Simulation summary

ScLuO3 [C2/m, No. 12], (001) face, 5.9 Å thick by LAK => calculated smallest direct gap 4.038 eV
Fe2CoNi3 [C2] by MEAM (force field) => volume 11.4 Å³/atom
Ti4AlC2As [P-6m2, No. 187], Vac_Al⁰, supercell of 32 atoms by r²SCAN => mean outward shift of the defect site's first shell of neighbours 0.012 Å, largest shift of a host atom 0.069 Å
cubic Ti2C by PET-OMat-S (machine-learned potential) => volume 13.4 Å³/atom
Cd3SeTe2 [Imm2, No. 44], (010) face, 13.5 Å thick by PBEsol+D3(BJ) => calculated smallest direct gap 1.074 eV
β-ZrNCl, Vac_Cl⁰, relative to the pure elements, supercell of 24 atoms by PBE+D3(BJ) => formation energy 3.75 eV
high quartz (SiO2) by GGA-PBE => volume 14.0 Å³/atom [lab value: volume = 13.23 Å³/atom (diffraction)]
ordered CuIn0.75Al0.25O2 [P2/m, No. 10] by r²SCAN => formation energy -1.54 eV/atom
CdCl2-type MnCl2, sheet, 3L by rev-vdW-DF2 (remark: not the ground state) => largest spin moment on one atom 4.436 μB
AlN [Fm-3m, No. 225], (110) face, 15.7 Å thick by r²SCAN => surface energy 3.55 J/m2
InBi, (100) film, thickness of about 12 Å, with substitution of the outermost Bi by Sb by GGA-PBEsol => density of states within about 0.2 eV of the Fermi level 0.439 states/eV per atom
α-SnO [P4/nmm, No. 129], sheet, 2L by vdW-DF-cx => ionization potential 4.38 eV [lab value: SnO (P4/nmm): ionisation energy = 4.65 eV (film, p-type, measured in air, photoelectron spectroscopy in air)]
ordered SnGe0.5Si1.5N4 [Pm, No. 6] by r²SCAN => electron effective mass 0.34 m_e
Bi2GaSbTe6 [Cm, No. 8] by PBEsol+D3 (remark: doubtful: it includes the strain energy of another functional's geometry) => energy of mixing from BiSbTe3 and BiGaTe3 in the C2/m structure 17.87 meV/atom
ordered GaAs0.75P0.25 [P-43m, No. 215] by PET-OMAD-S (machine-learned potential) => shear modulus (Hill average) 38.82 GPa, Young's modulus (Hill average) 97.61 GPa, highest zone-centre vibration of the computed cell 332.3 cm⁻¹, energy of mixing from GaAs and GaP in the F-43m structure 4.364 meV/atom, Poisson's ratio (Hill average) 0.257, Vickers hardness (empirical estimate) 5.862 GPa
TeSe5 [P1, No. 1], Br_Se (site 5 of 5), 20% Br substitution by WC => calculated gap between filled and empty levels 0.000 eV